formula	space group	system	functional	remark	result	measured
SnSi2C3	Imm2	-	LDA	-	average DOS within approximately ±0.2 eV of the Fermi level 0.272 states/eV per atom	-
Cu3Al2InO6	C2/m	-	PBE+D3	doubtful: it includes the strain energy of another functional's geometry	formation energy referenced to the R$\bar{3}$m phases of CuInO$_{2}$ and CuAlO$_{2}$ 43.81 meV per atom	-
Bi$_{4}$SeTe$_{5}$	Pm	atomically thin sheet, 2L	PBE0@PBE	doubtful	conduction band minimum below the vacuum level 4.3 eV	-
clinopyroxene MgGeO$_{3}$	-	(001)-oriented surface, 10.3 Å thick film	r2SCAN	-	calculated band gap E$_{g}$ 2.6 eV	bulk MgGeO3 (Pbca): optical gap 5.68 eV (polycrystal, 295 K, diffuse reflectance)
InGa$_{4}$P$_{5}$	Imm2	(100)-oriented surface, 4.0 Å thick film	PBE	-	conduction band minimum below the vacuum level 3.6 eV	-
PtPdSi$_{2}$	Pmc2$_{1}$	with -2% equibiaxial strain parallel to (001) in the ordered crystal's frame	LDA	-	average DOS within approximately ±0.4 eV of the Fermi level 0.264 states/eV per atom	-
BiS2	C2/m	(001) surface, 22.0 Å film	TPSS	-	calculated smallest valence-to-conduction band gap at the same k-point 1.398 eV	-
RuIrSi$_{2}$	P4/mmm	(110)-oriented surface, 14.8 Å thick film	PBEsol	-	work function φ 4.9 eV	-
TiGeO4	I41/a	(001) surface, 5.1 Å film	LDA+U	-	conduction band minimum below the vacuum level 4.8 eV	-
Hg$_{2}$As$_{3}$I	C2/c	-	MS2	-	calculated smallest valence-to-conduction band gap at the same k-point 0.885 eV	-
Sc$_{2}$PdPtSb$_{2}$	P$\bar{4}$m2	-	PW91	doubtful: it includes the strain energy of another functional's geometry	formation energy referenced to the F$\bar{4}$3m phases of ScPdSb and ScPtSb 1.729 meV per atom	-
HfZr$_{3}$Se$_{8}$	P$\bar{3}$m1	atomically thin sheet, 2L	rev-vdW-DF2	-	E$_{vac}$ − E$_{VBM}$ 5.7 eV	-
hexagonal La$_{2}$O$_{3}$	P$\bar{3}$m1	(0001)-oriented surface, 6.2 Å thick film	r²SCAN+rVV10	-	conduction band minimum below the vacuum level 1.5 eV	La2O3 (P-3m1): electron affinity 1.9 eV
Zn$_{2}$PI	P3m1	-	PBEsol	doubtful	⟨ε$_{∞}$⟩ 7.496; direction-averaged n(0) 2.738	-
CuSe	F-43m	(110) surface, 7.6 Å film	PBE+D4	-	surface energy σ 0.7 J/m2	-
BaPtP	P2$_{1}$3	-	PBE	-	cell parameter a 6.597 Å	a = 6.533 Å (SrSi2-type derivative)
TiMoSi$_{2}$	Pmn2$_{1}$	(100)-oriented surface, 3.9 Å thick film	PBEsol	-	surface energy σ 2.2 J/m2	-
La$_{2}$FeAlO$_{6}$	R$\bar{3}$	-	r2SCAN	not the ground state	max. atomic spin moment m$_{s}$ 3.934 μB	-
Ti$_{2}$PtNiSi$_{2}$	Pmn2$_{1}$	-	LDA	-	average DOS within approximately ±0.4 eV of the Fermi level 0.503 states/eV per atom	-
fluorite-type AuGa$_{2}$	-	(111)-oriented surface, 3.6 Å thick film	PBE+D3(BJ)	-	calculated band gap E$_{g}$ 0.0 eV	bulk AuGa2 (CaF2 type, Fm-3m): band gap 0 eV (a metal, no gap)
Zn$_{5}$S$_{2}$Se$_{2}$Te	Imm2	(010)-oriented surface, 4.0 Å thick film	r2SCAN	-	conduction band minimum below the vacuum level 3.1 eV	-
Ta	-	(111) surface slab, t ≈ 10 Å, outermost Ta atoms replaced with Ti	PBEsol	-	average DOS within approximately ±0.2 eV of the Fermi level 1.433 states/eV per atom	-
ZnGeN2	R3m	(11-20) surface, 8.0 Å film	PET-OMat-S+D3(BJ) (machine-learned potential)	-	surface energy σ 1.5 J/m2	-
alpha-quartz SiO2	P3221	(0001) surface, 9.2 Å film	PBE	-	conduction band minimum below the vacuum level 4.7 eV	SiO2 (amorphous): electron affinity 0.9 eV (298 K)
SrSnP	-	(100) surface slab, ~9 Å thick, indexed on the ordered crystal's axes	PBEsol	-	average DOS within approximately ±0.2 eV of the Fermi level 0.335 states/eV per atom	-
W2Mo3	C2/m	(100) surface, 19.4 Å film	PBE	-	average nearest-neighbor distance 2.668 Å; film thickness t from the outermost nuclear positions 17.75 Å; separation of the closest pair of atoms 2.526 Å	-
CdHgSTe	R3m	(11$\bar{2}$0)-oriented surface, 6.6 Å thick film	PBEsol	-	surface energy σ 0.2 J/m2	-
AlB$_{5}$N$_{6}$	R3	oxygen-on-nitrogen substitution (site 1 of 4), sublattice concentration 1/24	SevenNet-0 (machine-learned potential)	-	substitution energy -1.8 eV	-
BaTiO$_{3}$	Amm2	neutral barium vacancy, (001)-oriented, in-plane biaxial strain of +2.4%, supercell size 30 atoms	RPBE	doubtful	net μ$_{spin}$ per cell 1.974 μB; max. atomic spin moment m$_{s}$ 0.164 μB	-
CrB-type NbB	-	(001)-oriented surface, 9.5 Å thick film	r2SCAN	-	calculated band gap E$_{g}$ 0.0 eV	bulk NbB (Cmcm): band gap 0 eV (a metal, no gap)
PbMgSe$_{2}$	R$\bar{3}$m	-	PBE	-	cell parameter a 4.130 Å; c-axis length 20.63 Å; density 6.366 g/cm^3; average nearest-neighbor distance 2.875 Å; mean separation ⟨d⟩ between lead and its 6 closest neighbors 3.087 Å	-
Bi$_{3}$Sb	Fm$\bar{3}$m	-	revPBE	doubtful: it includes the strain energy of another functional's geometry	ΔE$_{mix}$ vs. Im$\bar{3}$m Sb and Im$\bar{3}$m Bi 2.312 meV per atom	-